Computed values

rock-salt PrN (Fm-3m) by r2SCAN -> E_form -1.50 eV per atom; vs observed: formation enthalpy -321.3 kJ/mol (powder, 298 K, oxide melt solution calorimetry)
alpha-quartz-type boron arsenate by r2SCAN -> ion-clamped dielectric constant 3.07, frequency of the lowest-lying optic mode at the zone centre 87 1/cm, highest optical phonon frequency for q → 0 including the nonanalytic term 1130 1/cm
Bi₂W₃O₁₆Te₂ (C2/c) by G0W0 with spin-orbit coupling -> calculated VBM–CBM gap 4.39 eV
TaScB₄ (Immm) by r²SCAN+rVV10 (remark: 75% if the elements aren't told apart) -> area fraction of the dominant facet family in the Wulff shape 51 %
B2 ScZn (Pm-3m) by r2SCAN -> cell volume per atom 18.5 A^3/atom; vs observed: volume 18.80 Å³/atom (diffraction)
orthorhombic MgGeN2 (Pna21) by PBEsol -> cell volume per atom 11.8 A^3/atom
PdAcSi (101̄3) surface (P6₃/mmc) by r2SCAN -> surface energy γ 1.11 J/m2
NiMo₁₁Si₂₄ (011) surface (P1), spin-unpolarized by r2SCAN -> surface energy γ 1.78 J/m2
ZrHfAs (Pnma) by r2SCAN -> rigidity modulus 66 GPa, Young's modulus E 169 GPa
GaCo₄Ti₃ (R3̄m) by r2SCAN -> cell volume per atom 12.8 A^3/atom
Al₂Nb₃C (110) surface (P4₁32) by the study of adsorption in HSE06 (starting from r²SCAN's structures) -> HSE06-calculated hydrogen adsorption energy ΔE_H -1.14 eV
Na12Co4(TeO4)(CO3)4(PO4)3 (P1) by r²SCAN+U (remark: the magnetic order is undecided) -> maximum local moment m_max 2.61 μ_B, magnetisation μ0M 0.02 T, lowest energy among non-FM spin configurations, referenced to FM -4 meV per magnetic atom